Computed values

| compound | symmetry | observed | theory | remark | heat of formation [eV atom⁻¹] |
|---|---|---|---|---|---|
| Cu2InScO4 | P-3m1 | - | SevenNet-l3i5 (machine-learned potential) | - | -1.76 |
| zinc-blende Si0.5Ge0.5 | - | - | r2SCAN+SOC | doubtful: it includes the strain energy of another functional's geometry | 0.01 |
| Pd3Au3Sn2 | R-3m | - | MACE-MPA-0 (machine-learned potential) | - | -0.27 |
| ordered Hf0.5Zr0.5Si2N3 | P3m1 | - | RPBE | doubtful: it includes the strain energy of another functional's geometry | -0.60 |
| V2TaAsS6 | Cm | - | PBE+D3(BJ) | - | -0.80 |
| TiNbAlC | P-3m1 | - | PET-OMat-S (machine-learned potential) | - | -0.64 |
| cubic PbTiO3 | Pm-3m | PbTiO3 (P4mm): formation enthalpy -1195 kJ/mol (298 K) | DFT-PBEsol | doubtful: it includes the strain energy of another functional's geometry | -2.34 |
| Al2SnO5 | Pnma | - | MACE-MPA-0+D3(BJ) (machine-learned potential) | - | -2.61 |
| ordered AlSb0.5As0.5 | P-4m2 | - | DFT (LDA) | - | -0.27 |
| ordered AlTe0.25Se0.5S0.25 | P3m1 | - | PET-OMat-S+D3(BJ) (machine-learned potential) | - | -0.58 |
| YMnAl | P4/nmm | - | DFT-r2SCAN | doubtful: it includes the strain energy of another functional's geometry | -0.27 |
| LiLaHfTiO6 | F-43m | - | DFT-r2SCAN | - | -3.38 |
| Ni3Cd4Sn3 | Im-3m | - | DFT-PBE | - | -0.04 |
| Zn5S3Se2 | R3m | - | r2SCAN+SOC | doubtful: it includes the strain energy of another functional's geometry | -0.91 |
| PbBi2TiO6 | R3 | - | DFT (LDA) | - | -2.01 |
| Bi2O2Se | I4/mmm | formation enthalpy -438 kJ/mol, or -0.907 eV per atom (give or take 0.035, at 298 K, from decomposition pressures) | DFT-PBEsol | doubtful: it includes the strain energy of another functional's geometry | -1.01 |
| CaTiO3 | Pm-3m | CaTiO3 (perovskite, Pnma): formation enthalpy -1658.5 kJ/mol (298 K) | DFT-PBE | - | -3.06 |
| Mg2HgS2Se | Cm | - | MACE-MPA-0 (machine-learned potential) | - | -0.95 |
| CoNiSbI | P3m1 | - | DFT (LDA) | doubtful: it includes the strain energy of another functional's geometry | 0.08 |
| ordered Hf2ZrSi0.5Ge0.5O8 | P-4m2 | - | DFT-PBE | doubtful: it includes the strain energy of another functional's geometry | -2.96 |
| PbZnTe2 | P-4m2 | - | PBE+D3 | - | -0.24 |
| Al2Se2Te | R3m | - | PET-OMAD-S (machine-learned potential) | doubtful: it includes the strain energy of another functional's geometry | -0.60 |
| Sn2MgIn | Fm-3m | - | DFT-PBEsol | doubtful: it includes the strain energy of another functional's geometry | -0.01 |
| BaSnPb2O6 | P4/mmm | - | DFT-PBE | doubtful: it includes the strain energy of another functional's geometry | -1.09 |